Simulation summary

* Li₇Ta₁₁N₁₆ (space group P2/m): r²SCAN mean atomic volume 9.8 Å^3/atom
* NaMoO₃F (space group P2₁/m): r²SCAN mean atomic volume 13.4 Å^3/atom
* Ti₁₆Cu₁₁P₁₆Te₈ (space group P3̄m1): r²SCAN mean atomic volume 17.2 Å^3/atom
* Nb₂BN (space group Cmcm): r²SCAN mean atomic volume 11.0 Å^3/atom
* MgBeB₆ (space group Imma): r2SCAN+rVV10 mean atomic volume 8.5 Å^3/atom
* Ru₂GaGe (space group Fm3̄m): r²SCAN mean atomic volume 13.5 Å^3/atom
* SrCaSi (space group Pnma): r2SCAN+rVV10 mean atomic volume 29.9 Å^3/atom; vs experiment: volume 30.63 Å³/atom (diffraction)
* La4Bi2O9 (space group P1): r²SCAN mean atomic volume 19.9 Å^3/atom
* GePSe (space group Pnna): r2SCAN+rVV10 mean atomic volume 24.4 Å^3/atom
* SrAl₂O₄ (strontium aluminate) (space group Pnma): r²SCAN mean atomic volume 10.2 Å^3/atom; vs experiment: SrAl2O4 (P21): volume 13.71 Å³/atom (diffraction)
* ZnGeP₂ (zinc germanium phosphide) (space group P4̄2c): r²SCAN mean atomic volume 19.9 Å^3/atom; vs experiment: ZnGeP2 (I-42d): volume 20.05 Å³/atom (diffraction)
* Gd₂Pd₂O₇ pyrochlore: HSE mean atomic volume 12.0 Å^3/atom